Q: What does PBEsol give for chalcopyrite MgSiAs2 [I-42d] (+3% biaxial strain in the (001) plane, other dimensions held) (remark: without LO-TO splitting)?
A: The highest-frequency Γ mode without LO–TO splitting is 366 cm^-1.

Task: estimate the LDA result for monoclinic Y₄GaSi₃ [Cm].
Answer: formation energy from the elements -0.90 eV per atom

Q: What does PBEsol give for orthorhombic Sc₂GaP [Cmcm] (under biaxial strain of +1% in the (001) plane)?
A: The lowest zone-center optical phonon frequency (negative if imaginary) is 78.41 cm^-1.

Q: What does MACE-MPA-0+D3(BJ) (machine-learned potential) give for orthorhombic SnPb₅SiO₈ [Imm2]?
A: The highest Γ-point phonon frequency of the simulation cell is 811.8 cm^-1.

Q: What does r2SCAN give for Ba4Sr2Se3Te3 [P-1]?
A: The volumetric mass density is 4.865 g/cm³, the mean nearest-neighbor separation is 3.291 Å, the cell parameter a is 8.245 Å, the b is 8.245 Å, the c is 8.259 Å and the mean separation ⟨d⟩ between barium and its 6 closest neighbors is 3.397 Å.

Q: What does r2SCAN+SOC give for tetragonal Zr₄PdPt [P4/mmm]?
A: The volume per atom is 20.0 Å^3/atom.

Q: What does r2SCAN+SOC give for orthorhombic Mg₂CdSc₆Hg₃ [Cmmm] (same cell size and shape as Mg₂CdSc₆Zn₃)?
A: The D(E) averaged from about 0.4 eV below to about 0.4 eV above E_F is 0.865 states/eV per atom.

Task: estimate the PBEsol result for orthorhombic VWRhNi [Pmmm].
Answer: transverse wave speed c_T in a polycrystalline solid 3.137 km s⁻¹ and θ_D^el 443.9 K

Q: What does r2SCAN give for orthorhombic FeSb₂ [Pnnm]?
A: The bulk modulus K is 113 GPa.
In experiments on it, the bulk modulus is 84 GPa (orthorhombic marcasite-type, high-pressure compression experiment).

Q: What does PBEsol give for cubic MgHfPt₂ [Fm3̄m]?
A: The elastic tensor component C44 is 74.52 GPa, the isotropic Poisson ratio (VRH) is 0.384, the polycrystalline longitudinal elastic wave velocity v_l is 3.964 km s⁻¹, the transverse wave speed c_T in a polycrystalline solid is 1.719 km s⁻¹ and the θ_D^el is 226.1 K.

Task: estimate the HSE06 result for cubic BAs (+3% uniaxial strain parallel to [001]).
Answer: calculated E_gap 1.56 eV
When unstrained BAs (F-43m) is measured, the band gap is 1.8 eV (approximate value).

Q: What does PBEsol give for hexagonal KLaO₂ [P6₃/mmc]?
A: The calculated E_gap is 3.77 eV.

Q: What does HSE06 give for orthorhombic SnHfSi₂O₈ [Cmm2]?
A: The calculated smallest direct gap is 4.541 eV.

Task: estimate the PBEsol result for orthorhombic Ta₃VWCr [Imm2].
Answer: formation energy from the elements 0.01 eV per atom

Task: estimate the PBEsol result for monoclinic Pd₂Cl₅F₃ [Cm] (under biaxial strain of -1.2% in the (001) plane) (remark: without LO-TO splitting).
Answer: highest-frequency Γ mode without LO–TO splitting 609 cm^-1

Q: What does BEEF-vdW give for orthorhombic Sr₄BiMoH₄ [Cmmm]?
A: The D(E) averaged from about 0.4 eV below to about 0.4 eV above E_F is 0.249 states/eV per atom, the DOS spin polarization near E_F is 6.35 % and the maximum spin magnetic moment on a single atom is 3.632 Bohr magnetons.